C54 TiSi2 (Fddd), Mo substituting for Ti, 1 in 12; GGA-PBE; substitution energy 0.17 eV
C14 Laves phase Fe₂Ti; DFT-LDA; density of states within about 0.4 eV of the Fermi level 1.302 states/eV per atom; spin polarisation near the Fermi level -6.94 %; largest spin moment on one atom 0.632 μB [measured: ordered moment 1.4 μB (for Fe, the largest, on the 6h site, at 4 K)]
Fe2PtNi (Pmmm); WC; net moment 1.58 μB per atom
orthorhombic CaTiO3 (Pnma), (100) surface, 8.2 Å film; GGA-PBEsol; calculated band gap 2.28 eV [measured: CaTiO3 (Pnma): band gap 3.4 eV (n-type)]
magnesium dicarbide (I4/mmm, no. 139), (001) face, film thickness 11.3 Å; GGA-PBEsol; ionization potential 6.80 eV
diindium trioxide (C2/m, no. 12), (100) face, film thickness 5.8 Å; GGA-PBEsol; ionization potential 6.39 eV [measured: In2O3 (Ia-3): ionisation energy 8.15 eV]
CuPt-ordered GaP₀.₅As₀.₅, (112̄0) face, film thickness 8.0 Å; GGA-PBE; ionization potential 5.16 eV
ordered WS₁.₅Se₀.₅ (Cm, no. 8), nanosheet, 3-layer slab; DFT-LDA (remark: doubtful); electron affinity 3.85 eV
ordered TiGa₀.₇₅Al₀.₂₅ (Pmmm, no. 47), tin-on-gallium substitution (site 1 of 3), substitution level 1/12; GGA-PBEsol; density of states within about 0.4 eV of the Fermi level 0.749 states/eV per atom
diarsenic triselenide (R3̄m, no. 166), nanosheet, 3-layer slab; GGA-PBEsol; calculated smallest direct gap 0.374 eV [measured: bulk As2Se3 (phase not stated): smallest direct gap 2.0 eV (single crystal, 300 K, optical absorption)]
ordered Ta₀.₅Nb₀.₅N (Pmm2, no. 25); GGA-PBE; volume 10.9 Å³ per atom
Hf2TaC3 (Immm); r²SCAN; lattice constant a 3.231 Å; lattice constant b 4.566 Å; lattice constant c 9.707 Å; density 13.31 g/cm³; mean distance to the nearest neighbour 2.270 Å; shortest distance between two atoms 2.257 Å
γ-CuTi; DFT-LDA; density of states within about 0.2 eV of the Fermi level 0.620 states/eV per atom; mean Fermi velocity 3.839 10⁵ m/s
orthorhombic zinc germanium dinitride, (100) face, film thickness 13.6 Å; MACE-MPA-0 (machine-learned potential); surface energy 1.51 J/m²
cubic gallium monophosphide, (110) face, film thickness 7.8 Å; PBE+D3(BJ); surface energy 1.00 J/m² [measured: surface energy 1.9 J/m² (zinc-blende, (110) face)]
rhombohedral Bi2Se3 (R-3m), Cl substituting for Se (3-fold site), under -1% of biaxial strain in the (0001) plane, 8.33% Cl; PBE+D3(BJ); lattice constant a 4.104 Å; lattice constant c 28.78 Å; mean distance from the doped site to its 3 nearest neighbours 2.902 Å; change in volume per atom 0.549 %
KO₁₂Rb₃Ta₄ (Cm, no. 8); DFT-LDA (remark: doubtful: it includes the strain energy of another functional's geometry); energy of formation -3.03 eV per atom
Ag₃Zn (Cmmm, no. 65), neutral silver vacancy (next to 10 Ag and 2 Zn), periodic cell with 32 atoms; GGA-PBE; density of states within about 0.4 eV of the Fermi level 0.271 states/eV per atom
YF, sheet; GGA-PBEsol; work function 3.08 eV
wurtzite aluminium nitride, neutral nitrogen self-interstitial, periodic cell with 48 atoms; HSE06@PBE; calculated widest gap near the Fermi level 2.146 eV; calculated gap between filled and empty levels 2.066 eV; net spin moment of the cell 1 μB; largest spin moment on one atom 0.204 μB [measured: undoped AlN (P63mc): band gap 6.0 eV (direct)]
Hg₂Se₂Te₃Zn₃ (Cm, no. 8); GGA-PBE; lattice constant a 7.574 Å; lattice constant b 4.389 Å; lattice constant c 18.21 Å; density 6.303 g/cm³; mean distance to the nearest neighbour 2.635 Å; mean distance from Te to its 4 nearest neighbours 2.729 Å
HfRh3 (Pm-3m), (111) surface, 9.1 Å film; RPBE; work function 4.53 eV
Cu₅Ir (C2/m, no. 12), (100) face, film thickness 18.8 Å; GGA-PBEsol; work function 5.10 eV
Ca₂O₆SnTi (R3, no. 146); PBEsol+U; calculated band gap 3.14 eV
HfNb₂O₈Zr (I4̄2m, no. 121); GGA-PBE (remark: doubtful: it includes the strain energy of another functional's geometry); energy of mixing from ZrNbO4 and HfNbO4 in the P-4m2 structure 0.064 meV/atom
ordered Cd₀.₇₅Zn₀.₂₅Te (P4̄3m, no. 215), neutral cadmium self-interstitial, periodic cell with 32 atoms; HSE06@PBE; calculated widest gap near the Fermi level 0.953 eV; calculated gap between filled and empty levels 0.953 eV
ordered W₀.₅Mo₀.₅N (Pmm2, no. 25), (100) face, film thickness 4.3 Å; GGA-PBEsol; density of states within about 0.2 eV of the Fermi level 0.704 states/eV per atom
hcp Fe (P63/mmc), (0001) surface, 5.8 Å film; GGA-PBEsol (remark: doubtful); mean distance to the nearest neighbour 2.330 Å; distance between the film's outermost nuclei 3.720 Å; shortest distance between two atoms 2.330 Å
BiLi₂NbO₆ (R3̄, no. 148); GGA-PBEsol; volume 11.2 Å³ per atom
AlGaN₃Sc (C2/c, no. 15), (010) face, film thickness 4.6 Å; r²SCAN; calculated smallest direct gap 1.149 eV
alpha-cristobalite GeO2 (P41212), (001) surface, 7.2 Å film; PBEsol+D3(BJ); electron affinity 6.01 eV
PtNi2 (Immm), (001) surface, 3.9 Å film; r²SCAN; work function 4.22 eV